{"compound": "B3 AlP", "system": "(110) surface plane, thickness t = 5.8 Å", "method": "GGA-PBEsol", "average nearest-neighbor distance ⟨dNN⟩ [angstrom]": 2.341, "vertical distance between the film's topmost and bottommost nuclei [angstrom]": 4.240, "shortest interatomic contact [angstrom]": 2.322}
{"compound": "NbW", "space_group": "Cmmm", "system": "(010) surface plane, thickness t = 6.8 Å", "method": "GGA-PBE", "average nearest-neighbor distance ⟨dNN⟩ [angstrom]": 2.761, "vertical distance between the film's topmost and bottommost nuclei [angstrom]": 4.614, "shortest interatomic contact [angstrom]": 2.709}
{"compound": "ordered W0.5Mo0.5Se2", "space_group": "Pmmn", "system": "two-dimensional crystal, 1L", "method": "revPBE", "remark": "doubtful: it includes the strain energy of another functional's geometry", "formation energy from the elements [eV atom⁻¹]": -0.58}
{"compound": "BFe2", "space_group": "I4/mcm", "system": "(101) surface plane, thickness t = 4.7 Å", "method": "DFT-LDA", "magnetic moment [μB/atom]": 1.25}
{"compound": "RuNi", "space_group": "R-3m", "system": "(10-10) surface, 6.0 Å film", "method": "GGA-PBEsol", "work function Φ [eV]": 4.91}
{"compound": "alpha-quartz O2Si", "space_group": "P3_121", "system": "(0001) surface plane, thickness t = 12.7 Å", "method": "GGA-PBEsol", "average nearest-neighbor distance ⟨dNN⟩ [angstrom]": 1.602, "vertical distance between the film's topmost and bottommost nuclei [angstrom]": 11.83, "shortest interatomic contact [angstrom]": 1.525}
{"compound": "AuCd", "system": "(11-20) surface slab, ~8 Å thick", "method": "GGA-PBEsol", "work function Φ [eV]": 4.43}
{"compound": "CaFeO7P2", "space_group": "P-1", "method": "r²SCAN", "largest local magnetic moment (spin contribution) [μB]": 3.467}
{"compound": "ordered Zr0.25Ti0.75Si", "space_group": "Pm", "system": "neutral V_Ti center (site 3 of 3), 32-atom supercell", "method": "GGA-PBEsol", "average DOS within approximately ±0.4 eV of the Fermi level [states/eV per atom]": 0.468}
{"compound": "ordered Sn0.25Si0.75", "space_group": "P3m1", "method": "PET-OMAD-S (machine-learned potential)", "mean atomic volume [A^3/atom]": 23.2}
{"compound": "Al3CoNi2", "space_group": "Cmmm", "system": "(010) surface plane, thickness t = 18.4 Å", "method": "GGA-PBE", "average DOS within approximately ±0.2 eV of the Fermi level [states/eV per atom]": 0.571, "electron spin polarization in an energy window around EF [%]": -3.47, "largest local magnetic moment (spin contribution) [μB]": 0.355}
{"compound": "Mg3P2", "space_group": "Pn-3m", "method": "GGA-PBEsol", "mean atomic volume [A^3/atom]": 21.4, "experiment": "volume 20.75 Å³/atom (diffraction)"}